First-principles data

Compound & Symmetry & System & Theory & Calculated band gap [eV] & lab value \\
\hline
AlPO₄ & I4̄ & -1% (001) biaxial strain & HSE06@PBE & 7.72 & unstrained AlPO4 (phase not stated): optical gap = 8.1 eV \\
magnesium cadmium selenide Mg₄CdSe₅ & R3m & - & HSE06 & 2.58 & - \\
InAlBi2 & P-4m2 & +2.4% biaxial strain in the (001) plane, other dimensions held & rSCAN & 0.00 & - \\
β-P₄S₅ & - & - & HSE06 & 3.25 & - \\
indium aluminum phosphide InAlP₂ & P4̄m2 & +1% (001) biaxial strain & HSE06@PBE & 2.15 & In0.5Al0.5P (zincblende random alloy, F-43m): smallest direct gap = 2.6 eV (film, low-temperature optical absorption) \\
wilkmanite (Ni3Se4) & C2/m & - & PBEsol & 0.00 & band gap = 0 eV (metallic, no gap) \\
ZnTiAg₂ intermetallic & Fm3̄m & - & r²SCAN & 0.00 & - \\
Ga₃InSeS₃ & P3m1 & under uniaxial strain of -3% in the [0001] direction, other dimensions fixed & r2SCAN0 & 2.74 & - \\
TaMoSTe3 & P3m1 & -3.6% uniaxial strain along [1-100] & r2SCAN+rVV10 & 0.00 & - \\
wurtzite AlSb & - & uniaxially strained by -2.25% along [0001] & HSE06@PBE & 1.36 & unstrained AlSb (phase not stated): band gap = 1.6 eV (indirect, approximate absorption edge, optical absorption) \\
Ti₂Se₂STe & P3m1 & at p = 4 GPa & LDA & 0.00 & - \\
tantalum vanadium nitride TaVN₂ & P6̄ & at p = 3 GPa & PBEsol & 0.00 & - \\
Ti₂Se₃S & - & two-dimensional structure, under an in-plane biaxial strain of +3% & HSE06 & 1.58 & - \\
ruthenium silicide RuSi & F4̄3m & - & AM05 & 0.32 & RuSi (P213): band gap = 0.31 eV (activated resistivity) \\
indium aluminum antimonide InAlSb₂ & P3m1 & - & r²SCAN & 0.84 & - \\
barium tin zirconium oxide Ba₂SnZrO₆ & P4/mmm & - & HSE06@PBE & 3.96 & BaZr0.5Sn0.5O3 (alloy, Pm-3m): band gap = 4.2 eV (UV-vis diffuse reflectance at room temperature) \\